Calculated properties

At the B3LYP level, NaAsSe2 (Pbca) shows a formation enthalpy of -0.6 eV atom⁻¹.

At the B3LYP level, huntite-type B4Fe3GdO12 shows a formation enthalpy of -2.5 eV atom⁻¹.

According to DFT (LDA), triclinic Nb2S11Tl4 (P-1, No. 2) has a formation enthalpy of -0.6 eV atom⁻¹.

At the MACE-MPA-0 (a learned potential that was trained on PBE), at its own relaxed structure and not DFT's level, A15 IrV3 shows a formation enthalpy of -0.5 eV atom⁻¹.

According to vdW-DF-cx, cubic Mn3Si (Fm-3m, No. 225) has a formation enthalpy of -0.4 eV atom⁻¹. Experiment gives it a formation enthalpy of -103 kJ/mol (298 K).

According to DFT (PBE), orthorhombic OsSb2 (Pnnm, No. 58) has a formation enthalpy of 0.0 eV atom⁻¹. Experiment gives it a formation enthalpy of -22.2 kJ/mol (powder, high-temperature direct synthesis calorimetry).

At the r²SCANh level, demicheleite-(Cl) (BiSCl) (Pnma) shows a formation enthalpy of -0.8 eV atom⁻¹. When BiSCl (Pnma) is measured, the formation enthalpy is -208 kJ/mol, or -0.717 eV per atom (give or take 0.023, at 298 K, from decomposition pressures).

At the BLYP level, tetragonal Ag2KPS4 (I-42m, No. 121) shows a formation enthalpy of -0.5 eV atom⁻¹.

At the BEEF-vdW, with its ensemble's spread level, cubic O2U (Fm-3m, No. 225) shows a formation enthalpy of -3.3 eV atom⁻¹. In experiments on it, the formation enthalpy is -270 kcal/mol, or -3.9 eV/atom (fluorite).

At the hybrid DFT (HSE06) level, orthorhombic S3SnZr (Pnma, No. 62) shows a formation enthalpy of -1.2 eV atom⁻¹.

According to BLYP, AlGdO3 perovskite has a formation enthalpy of -3.4 eV atom⁻¹. In the lab, it shows a formation enthalpy of -3.7001 eV/atom (perovskite, 298 K).

According to RPBE, tetragonal B4Li2O7 (I4_1cd, No. 110) (remark: it relaxed far from the starting structure) has a formation enthalpy of -2.3 eV atom⁻¹. Experiment gives it a formation enthalpy of -804 kcal/mol (298 K).

At the DFT (LDA) level, rock salt CTa shows a formation enthalpy of -0.7 eV atom⁻¹. When it is measured, the formation enthalpy is -34 kcal/mol (298 K).

According to vdW-DF-cx, cubic AuEr (Pm-3m, No. 221) has a formation enthalpy of -0.9 eV atom⁻¹.

At the r²SCAN+rVV10, corrected for spin-orbit coupling level, monoclinic BrInSb2Se4 (C2/m, No. 12) shows a formation enthalpy of -0.5 eV atom⁻¹.

According to revPBE, kagome Fe3Sn2 (R-3m) has a formation enthalpy of 0.0 eV atom⁻¹.

According to PBE0, orthorhombic Cr2O4Si (Fddd, No. 70) has a formation enthalpy of -2.4 eV atom⁻¹.

At the revPBE level, Ru2TiSi (Fm-3m) shows a formation enthalpy of -0.9 eV atom⁻¹.

At the SCAN level, orthorhombic Ga2S4Sr (Fddd, No. 70) shows a formation enthalpy of -1.3 eV atom⁻¹.

At the DFT (r2SCAN) level, PbFCl-type ClFSr shows a formation enthalpy of -3.6 eV atom⁻¹.

At the DFT (PBE) level, orthorhombic BaV2O6·H2O (P2_12_12_1, No. 19) shows a formation enthalpy of -2.2 eV atom⁻¹.

According to rVV10, fluorite-type AuGa2 has a formation enthalpy of -0.2 eV atom⁻¹.

At the MS2 level, CsCl-type LuPd (Pm-3m, No. 221) shows a formation enthalpy of -0.9 eV atom⁻¹.

According to PET-OMat (a learned potential that was trained on PBE), at its own relaxed structure and not DFT's, MgCu2-type Al2Lu has a formation enthalpy of -0.5 eV atom⁻¹.

According to DFT (r2SCAN), rock-salt YbSe (Fm-3m) has a formation enthalpy of -2.3 eV atom⁻¹. Experimentally, it has a formation enthalpy of -443.9 kJ/mol (298 K, mean of second and third law, EuSe thermal functions used, Knudsen weight loss).

At the RPA level, Nb5Ge3 (I4/mcm) (on the r2SCAN structure) shows a formation enthalpy of -0.6 eV atom⁻¹.

According to DFT (PBEsol), rhombohedral Cl3CsGe (R3m, No. 160) has a formation enthalpy of -1.4 eV atom⁻¹.

At the optB86b-vdW level, MgNi3C (Pm-3m) shows a formation enthalpy of -0.1 eV atom⁻¹.

According to r²SCAN-L, trigonal SSeZr (P3m1, No. 156) has a formation enthalpy of -1.6 eV atom⁻¹.

At the SCAN level, C14 HfAl2 (P63/mmc) shows a formation enthalpy of -0.5 eV atom⁻¹.

According to optB86b-vdW, BGO (Bi4Ge3O12) has a formation enthalpy of -1.6 eV atom⁻¹.

According to rVV10, CaC2-type C2Lu has a formation enthalpy of -0.2 eV atom⁻¹. Experimentally, C2Lu (I4/mmm) has a formation enthalpy of -117 kJ/mol (298 K).